Calculated properties

According to HSE06@PBE, the (11-20) facet of AlBN₂ in P3m1 (t_film = 10.0 Å) has a VBM depth below vacuum of 5.89 eV.

According to PBE, AlAs₂GaIn₂Sb₂ in Cm has a volume of 29.8 Å^3/atom.

At the PET-OMat-S+D3(BJ) (machine-learned potential) level, a neutral Mg vacancy (site 2 of 2) in Mg₂N₄SiSn in I-4 (32-atom cell, chemical potentials of the pure elements) shows an energy of formation of 6.69 eV.

According to r²SCAN, SeTeW in P3m1 has a calculated largest spacing between adjacent energy levels near the Fermi level of 0.620 eV and a calculated HOMO-LUMO energy gap ΔE_HL of 0.620 eV.

At the PBEsol+SOC level, the (110) facet of GeMoSi in I4mm (t_film = 7.0 Å) shows a WF of 4.33 eV.

At the LDA level, a neutral Ge-on-Sn antisite in SnGeO4 in Cmmm (24-atom cell) shows a calculated largest spacing between adjacent energy levels near the Fermi level of 0.402 eV and a calculated HOMO-LUMO energy gap ΔE_HL of 0.402 eV.

According to optB88-vdW, an atomically thin sheet of Ni₂SeTe in R3m (layer count 4) (remark: doubtful) has a WF of 4.97 eV.

According to PBEsol, a neutral Se-on-Te antisite defect (site 1 of 3) in Ge₂SeTe in Cm (36-atom cell, chemical potentials of the pure elements) has an energy of formation of -0.32 eV.

At the PBE level, Cd₃S₅TeZn₃ in P3m1 shows a calculated largest spacing between adjacent energy levels near the Fermi level of 0.224 eV and a calculated HOMO-LUMO energy gap ΔE_HL of 0.224 eV.

According to PBE+D3(BJ), an atomically thin sheet of GaInS₂ in P-3m1 (layer count 4) has a calculated band gap E_g of 1.26 eV.

According to RPBE, the (110) facet of anatase-type zirconium(IV) oxide in I4₁/amd (t_film = 4.2 Å) has an electron affinity of 2.36 eV. Experiment gives ZrO2 (phase not stated) an electron affinity of 2.5 eV.

At the PBEsol level, WMo in P2/m shows a calculated band gap E_g of 0.00 eV.

According to r²SCAN, a neutral Nb vacancy in Hf₂N₄NbZr in Cmmm (32-atom cell, chemical potentials of the pure elements) has an energy of formation of 0.69 eV.

According to PBEsol, Rh₃Ti₂Zn₃ in Fmmm has a ΔE_f of -0.52 eV atom⁻¹.

According to r²SCAN, an atomically thin sheet of Bi₃Br₄O₄Sb (remark: doubtful) has a VBM depth below vacuum of 6.76 eV.

At the PET-OMAD-S (machine-learned potential) level, Ta incorporated on the Hf sublattice in HfNbS₄ in P-3m1 (1 in every 4 substituted) (remark: doubtful: it includes the strain energy of another functional's geometry) shows a substitution energy E_sub of 1.44 eV.

At the PBE level, LaMnSi₂ in Cmcm shows a volume of 18.6 Å^3/atom. In experiments on it, the volume is 18.86 Å³/atom (293 K, diffraction).

According to PET-OMAD-S (machine-learned potential), the (010) surface of YSc2AlN4 in Cm (7.9 Å film) has a surface energy of 2.59 J/m².

According to PET-OMat-S (machine-learned potential), GeSiSn₂ in R3m has a lowest ω_opt(Γ) (< 0 if imaginary) of 46.58 cm-1.

At the PBEsol level, VMoGe4 in P21/m shows an a-axis length of 6.304 Å, a b lattice parameter of 3.396 Å, a cell length c of 8.534 Å, a ρ of 7.951 g/cm^3, a mean nearest-neighbour (NN) spacing of 2.557 Å and a cell angle beta (conventional cell) of 90.06 °.

At the r²SCAN level, HfN₄Ti₃ in C2/m shows a ΔE_f of -1.92 eV atom⁻¹.

According to r²SCAN, the (0001) facet of Mn₃Sn in P6₃/mmc (t_film = 6.4 Å) has an average DOS within approximately ±0.2 eV of the Fermi level of 0.894 states/eV per atom, a spin polarization near the Fermi level of -42.08 % and a max. atomic spin moment m_s of 3.404 Bohr magnetons.

At the PBE level, γ-molybdenum monocarbide shows an a-axis length of 2.912 Å, a cell length c of 2.824 Å, a ρ of 8.642 g/cm^3, a mean nearest-neighbour (NN) spacing of 2.196 Å and a minimum distance between any two atoms of 2.196 Å. Experimentally, it has a = 2.9, c = 2.81 Å (simple hexagonal) and a density of 8.65 g/cm³ (γ, hexagonal).

According to MACE-MPA-0+D3(BJ) (machine-learned potential), Sb₂Te₃ (diantimony tritelluride) in Pnma has a polycrystalline shear modulus in the Voigt-Reuss-Hill approximation of 9.33 GPa, a modulus of elasticity (Hill average) of 24.80 GPa and an isotropic Poisson ratio (VRH) of 0.329. When Sb2Te3 (R-3m) is measured, the shear modulus is 18 GPa (polycrystal, 300 K, resonant ultrasound) and the Young's modulus is 45 GPa (polycrystal, 300 K, resonant ultrasound).

At the LDA level, AsNb₂O₈P in Pc (remark: doubtful: it includes the strain energy of another functional's geometry) shows a ΔE_mix vs. Pna21 AsNbO₄ and Pna21 PNbO₄ of -4.340 meV per atom.

According to PBE, the (100) facet of Ni₂Se₂Tl in I4/mmm (t_film = 7.6 Å) has an average DOS within approximately ±0.2 eV of the Fermi level of 1.243 states/eV per atom.

At the PBE level, an atomically thin sheet of S₆Sn₂Zr shows a CBM effective mass of 0.68 mₑ.

According to r²SCAN, Cd₃HgS₄ in Cm has a CBM effective mass of 0.12 mₑ.

According to LDA, Si2GeC in P-4m2 has an average DOS within approximately ±0.4 eV of the Fermi level of 0.167 states/eV per atom and a Γ-point frequency of the computational cell's topmost phonon branch of 632.5 cm-1.

According to LDA, Hg3AsSe3SI in P63mc (remark: doubtful: it includes the strain energy of another functional's geometry) has a ΔE_f of -0.24 eV atom⁻¹.

According to LDA, the (110) surface of TaNbC2 in P4/mmm (8.9 Å film) has an average DOS within approximately ±0.2 eV of the Fermi level of 0.417 states/eV per atom.

At the r²SCAN+rVV10 level, an atomically thin sheet of MoSeTe in Cm (layer count 2) (remark: doubtful) shows a VBM depth below vacuum of 5.04 eV.